* O3-NaRhO2(11-20) surface, 4.7 Å thick: PBEsol vacuum work function 3.6 eV
* MnS (space group R-3m), neutral S vacancy, 28-atom cell: PBEsol average outward relaxation of the first-neighbor shell around the defect -0.242 angstrom, maximum change in position of a host atom 0.656 angstrom
* Nb4C3 (space group R-3m), N substituting for C (site 2 of 2), 1 in 12: rev-vdW-DF2 density of electronic states g(E) within roughly 0.4 eV on either side of the Fermi level 0.336 states/eV per atom
* Sc4Zr3O12 (space group R-3): rigid-ion Morse (force field) volume 12 Å^3/atom
* lanthanum tantalate(100) surface (space group No. 119), 6.0 Å thick: PBEsol calculated band gap 1.9 eV
* TiSSe (space group R3m), sheet, 5 layers: PBE+D3(BJ) average nearest-neighbor distance ⟨dNN⟩ 2.471 angstrom, thickness t measured between outermost atomic centres 27.42 angstrom, mean layer spacing 6.072 angstrom
* HfTaSe4, sheet: LDA vacuum work function 5.2 eV
* InGa3PSb3 (space group Cm): PBEsol ρ_calc 5.393 g/cm^3, average nearest-neighbor distance ⟨dNN⟩ 2.534 angstrom, a 14.25 angstrom, b-axis lattice constant 4.266 angstrom, lattice parameter c 7.405 angstrom, lattice angle β of the conventional cell 99.97 °
* Ba2PtAuAs2 (space group Amm2): PBEsol (remark: doubtful) density of electronic states g(E) within roughly 0.4 eV on either side of the Fermi level 0.340 states/eV per atom
* GaVC2 (space group P63mc), (11-20) surface, 8.3 Å film: PBEsol average nearest-neighbor distance ⟨dNN⟩ 1.893 angstrom, vertical distance between the film's topmost and bottommost nuclei 6.838 angstrom, shortest interatomic contact 1.805 angstrom
* Pb2Sn2S3Se (space group R3m): PBE calculated HOMO-LUMO gap 0.169 eV, calculated width of the largest electronic gap close to EF 0.256 eV
* In4TeSeS2 (space group Pm), sheet, 2 layers: rev-vdW-DF2 harmonic average of the effective mass of holes over crystal directions 0.279 m_0
* WMoS3Te (space group No. 156), neutral Va_W (next to 6 S), 36-atom host supercell, chemical potentials taken from the elemental phases: SevenNet-0+D3(BJ) (machine-learned potential) (remark: doubtful) E_form 4.4 eV
* In2AlSb3 (space group I-4m2): r2SCAN formation enthalpy -0.2 eV/atom
* Ge4STe3 (space group Pm): r2SCAN+rVV10 volume 26 Å^3/atom
* In2Ga2P3As (space group Amm2): r2SCAN volume 24 Å^3/atom
* InAl4P5(11-20) surface (space group No. 160), 7.8 Å thick: PBEsol EA 4.4 eV
* SiSSe (space group No. 156): r2SCAN+rVV10 electron band mass 0.35 m_0
* CdZnSeS (space group I212121), Br substituting for S, 1 in 8: PBE+D3(BJ) (remark: doubtful: it includes the strain energy of another functional's geometry) substitution energy E_sub 1.1 eV
* wolframite nickel tungstate, neutral Va_Ni, 24-atom host supercell, chemical potentials taken from the elemental phases: r2SCAN+rVV10 (remark: not the ground state) E_form 4.9 eV
* Zr2HfSnTe8 (space group P2/m), sheet, 2 layers: PBE+D3(BJ) average nearest-neighbor distance ⟨dNN⟩ 2.878 angstrom, thickness t measured between outermost atomic centres 10.22 angstrom, mean layer spacing 6.598 angstrom
* SnScSbTe4, neutral Sn_Sb in a sheet, 28-site supercell: PBE (remark: doubtful) vacuum work function 4.4 eV
* MoSSe (space group No. 186), two-dimensional structure, 1 ML: LDA (remark: doubtful) EA 3.7 eV
* rhombohedral tungsten disulfide, two-dimensional structure, 1 ML: r2SCAN ionization energy 5.9 eV; vs measured: WS2 (R3m): ionisation energy 5.74 eV (film, 1 layer)
* zinc-blende AlP (space group F-43m), (110) surface, 9.7 Å film: PBEsol average nearest-neighbor distance ⟨dNN⟩ 2.343 angstrom, vertical distance between the film's topmost and bottommost nuclei 8.097 angstrom, shortest interatomic contact 2.319 angstrom
* Ge2SeS, sheet: PBE calculated band gap 1.0 eV
* cinnabar mercury telluride: PBE calculated band gap 0.7 eV; vs measured: HgTe (F-43m): band gap 0.0 eV (300 K)
* InAlCO (space group No. 156): MACE-MPA-0 (machine-learned potential) volume 14 Å^3/atom
* ScGaAl2N4 (space group No. 6), neutral Va_Al (site 2 of 2), 32-site supercell: PBEsol total magnetic moment per cell 3 μB, highest spin magnetic moment among all atomic sites 0.514 μB
* NbCrAlC (space group No. 187): PBEsol calculated band gap 0.0 eV
* manganese(II) oxide (space group No. 166): HSE06 calculated width of the largest electronic gap close to EF 2.903 eV, calculated HOMO-LUMO gap 2.903 eV, highest spin magnetic moment among all atomic sites 4.255 μB; vs measured: ordered moment 4.7 μB (NaCl type, rhombohedrally distorted, for Mn); MnO (Fm-3m): band gap 3.6 eV (298 K)
* InGaAlSb3 (space group No. 156), Cd_In, ε_biaxial = +1%, strain plane (0001) in the ordered-cell basis, doping level 1/4: AM05 (remark: doubtful: it includes the strain energy of another functional's geometry) substitution energy E_sub 0.7 eV